Calculated properties

At the PET-OMat-S (machine-learned potential) level, CuAl5 in P-3m1, no. 164 shows a min. optical phonon freq. at Γ (imag. as negative) of 64.28 cm-1.
At the HSE06 level, Hf3ZrIn2 in P-3m1, no. 164 shows a calculated VBM–CBM gap of 0.00 eV.
At the PBEsol+D3(BJ) level, LiSr2BiO in P4/mmm, no. 123 shows a cell volume per atom of 22.4 Å^3/atom.
According to rVV10, Mo2TiTe6 in C2/m (remark: without LO-TO splitting) has a highest optical phonon frequency at Γ of 254 cm-1.
At the r2SCAN level, Al3AsSb2 in I-4m2, no. 119 (-1.5% uniaxial strain parallel to [001]) shows a cell volume per atom of 27.1 Å^3/atom.
According to PBEsol, In5AlN4As2 in P3m1 has a ΔH_f of 0.05 eV/atom.
At the LDA level, GaB2P3 in Imm2, no. 44 shows a hole effective mass m_h* harmonically averaged over directions of 0.274 m_0, a Voigt–Reuss–Hill shear modulus of 110.0 GPa, an isotropic Young's modulus in the Voigt–Reuss–Hill (VRH) scheme of 260.4 GPa, a Poisson's ratio (Hill) of 0.183 and an empirical Vickers hardness estimate of 16.61 GPa.
At the HSE06 level, NiV2O6 in C2/m shows a cell volume per atom of 12.8 Å^3/atom. As measured, NiV2O6 (P-1) has a volume of 10.88 Å³/atom (diffraction).